crystal; space group; system; functional; remark; volume per atom [Å^3/atom]; expt.
HfZrCl8; P2; -; PBE+D3(BJ); -; 27.3; -
rock-salt ScN; Fm-3m; +4.5% biaxial strain in the (001) plane; LDA; -; 11.6; unstrained ScN (Fm-3m): volume 11.39 Å³/atom (diffraction)
ordered Hf0.5Ti0.5Ge; Pmmn, #59; -; MACE-MPA-0 (machine-learned potential); doubtful; 17.5; -
SnGe2SiO8; P3; at 5 GPa; rigid-ion Morse (force field); -; 18.1; -
PtSe; Fm-3m; -; WC; -; 17.9; -
δ-titanium(II) hydride; Fm-3m, #225; under 3 GPa; PBE; -; 7.1; TiH2 (Fm-3m) at ambient pressure: volume 7.25 Å³/atom (diffraction)
IrPtGeSi; Pm, #6; -3% equibiaxial strain in (001); PBE; -; 15.2; -
KAgO; I4/mmm; -; PET-OMAD-S (machine-learned potential); -; 21.6; volume 22.40 Å³/atom (diffraction)
MgGa2GeN4; I-4, #82; +3% equibiaxial strain in (110); PBEsol; -; 12.1; -
Ni6GeSi5; Pmm2, #25; -2.4% equibiaxial strain in (001); PBEsol; -; 11.2; -
Si4GeSn3; Cm; -; MACE-MPA-0 (machine-learned potential); -; 25.9; -
Rb3BrI2; P-3m1, #164; -; WC; -; 46.1; -
CaFeO2; P4/mmm, #123; -; SevenNet-l3i5 (machine-learned potential); -; 12.9; volume 12.69 Å³/atom (diffraction)
rutile-type ZrO2; P42/mnm; -; rigid-ion Morse (force field); -; 12.8; ZrO2 (P21/c): volume 11.70 Å³/atom (diffraction)
Zn2Ag3In3; P-6m2, #187; -; PET-MAD-S 1.6 (machine-learned potential); -; 19.2; -
Rh2S3; R-3c; at 1.5 GPa; PET-OMat-S (machine-learned potential); -; 16.3; Rh2S3 (Pbcn) at ambient pressure: volume 15.54 Å³/atom (diffraction)